Calculated properties

Within PBEsol, VMoN2 (P-6m2) ((0001)-plane biaxial strain: +2%) is found to have a N(E) within ~0.2 eV of E_F of 0.567 states/eV per atom, an elastic strain energy of 15.35 meV atom⁻¹ and a mean biaxial stress (tension positive) of 13.04 GPa.
Within PBEsol, HfZrCN (R3m) (-1.5% biaxial strain in the (0001) plane) is found to have a N(E) within ~0.2 eV of E_F of 0.243 states/eV per atom, a mean carrier speed at the Fermi energy of 8.416 10⁵ m/s, an elastic strain energy of 9.334 meV atom⁻¹ and a mean biaxial stress (tension positive) of -8.505 GPa.
Within PBE, HfZrNb2Si4 (Pmmm) is found to have a N(E) within ~0.2 eV of E_F of 0.495 states/eV per atom.
Within PBEsol, cubic SrRuO3 (Pm-3m) is found to have a N(E) within ~0.2 eV of E_F of 0.609 states/eV per atom, a spin polarization near the Fermi level of 9.66 % and a largest on-site spin moment of 0.925 μ_B. As measured, SrRuO3 (perovskite, Pnma) has an ordered moment of 1.4 μB (for Ru, neutron diffraction).
Within r2SCAN, CdCePd (P-62m) is found to have a N(E) within ~0.2 eV of E_F of 1.318 states/eV per atom, a spin polarization near the Fermi level of 46.52 % and a largest on-site spin moment of 0.849 μ_B.
AuBi3 (P4/mmm) (at 1 GPa) was studied in r²SCAN+D3(BJ), where its N(E) within ~0.2 eV of E_F equals 0.434 states/eV per atom and its mean carrier speed at the Fermi energy equals 11.55 10⁵ m/s.
LiNiP (P4/nmm) (lattice parameters set to LiBeP values) was studied in BLYP, where its N(E) within ~0.2 eV of E_F equals 0.751 states/eV per atom.
B20 NiSi (P213) was studied in PW91, where its N(E) within ~0.2 eV of E_F equals 0.342 states/eV per atom.
Within PBEsol, LuVCd (I4mm) (lattice parameters set to ScVCd values) is found to have a N(E) within ~0.2 eV of E_F of 0.689 states/eV per atom and a mean carrier speed at the Fermi energy of 3.379 10⁵ m/s.
Within r2SCAN, Pt2Ni3Ge2Si3 (P3m1) is found to have a N(E) within ~0.2 eV of E_F of 0.431 states/eV per atom.
NaSn2 (Fmmm) was studied in PBE+D3(BJ), where its N(E) within ~0.2 eV of E_F equals 0.437 states/eV per atom, its mean carrier speed at the Fermi energy equals 9.387 10⁵ m/s and its total energy with respect to the I4/mmm structure equals 4.77 meV atom⁻¹.
Within revPBE, W5Mo2 (Fmmm) ((100)-plane biaxial strain: +2.25%) is found to have a N(E) within ~0.2 eV of E_F of 0.517 states/eV per atom.
Within r²SCAN+SOC, NiSe (P42/mmc) (uniaxial [001] strain of +1.5%) (remark: doubtful: the average over energy may be far from the value at the Fermi level itself, and can even change the other way) is found to have a N(E) within ~0.2 eV of E_F of 0.543 states/eV per atom.
Within GFN1-xTB (tight binding), Ge6O (P-31m) (at p = 5 GPa) (remark: doubtful: the k-mesh, or the interpolation on it, may be too coarse) is found to have a N(E) within ~0.2 eV of E_F of 0.624 states/eV per atom.
Within PBE, PbSi4Ge5 (I-4m2) (+2% biaxial strain in the (001) plane) is found to have a N(E) within ~0.2 eV of E_F of 0.059 states/eV per atom, an elastic strain energy of 6.697 meV atom⁻¹ and a mean biaxial stress (tension positive) of 2.196 GPa.
Within PBEsol, Sn3As2 (Pn-3m) (at p = 1 GPa) (remark: doubtful: the k-mesh, or the interpolation on it, may be too coarse) is found to have a N(E) within ~0.2 eV of E_F of 0.285 states/eV per atom.
TaW3Mo2 (Amm2) (+6.75% [100]/[001] shear strain) was studied in AM05, where its N(E) within ~0.2 eV of E_F equals 0.448 states/eV per atom.
Within WC, V6AlSb (Pm-3) (lattice parameters set to Nb6AlSb values) is found to have a N(E) within ~0.2 eV of E_F of 1.617 states/eV per atom.
tetragonal BaFe2As2 (I4/mmm) (+2.4% equibiaxial strain in (001), other strain components zero) was studied in r2SCAN, where its N(E) within ~0.2 eV of E_F equals 0.592 states/eV per atom.
Na2I3 (R-3c) (at p = 8 GPa) was studied in AM05, where its N(E) within ~0.2 eV of E_F equals 0.604 states/eV per atom.
Within TPSS, Cu4CoNiSn2 (Amm2) (+2.4% uniaxial strain along [001]) is found to have a N(E) within ~0.2 eV of E_F of 0.561 states/eV per atom.
Ga2NSb (P3m1) was studied in WC, where its N(E) within ~0.2 eV of E_F equals 0.389 states/eV per atom.
Within PBE, BaCr2As2 (I4/mmm) (remark: not the ground state) is found to have a N(E) within ~0.2 eV of E_F of 0.726 states/eV per atom, a spin polarization near the Fermi level of -26.00 % and a largest on-site spin moment of 2.328 μ_B. As measured, it has an ordered moment of 1.88 μB (ThCr2Si2 type tetragonal, for Cr, 2 K, powder neutron diffraction).
Within PBE, MnFeCo3Ni3 (P4mm) is found to have a N(E) within ~0.2 eV of E_F of 1.118 states/eV per atom, a spin polarization near the Fermi level of -8.19 % and a largest on-site spin moment of 2.649 μ_B.